crystal, space group, case, functional, volume [A^3/atom], expt.
orthorhombic Sn2Fe, #69, -, GGA-PBEsol, 18, Sn2Fe (I4/mcm): volume 18.97 Å³/atom (diffraction)
trigonal Nb6C5N, #162, -, PET-OMAD-S (machine-learned potential), 11, -
WRu3CoSi5, P4mm, -1.2% biaxial strain in the (001) plane, HSE12s, 12, -
monoclinic GeBr4, #15, at 8 GPa, rVV10, 25, "GeBr4 (P21/c) at ambient pressure: volume 34.68 Å³/atom (93 K, diffraction)"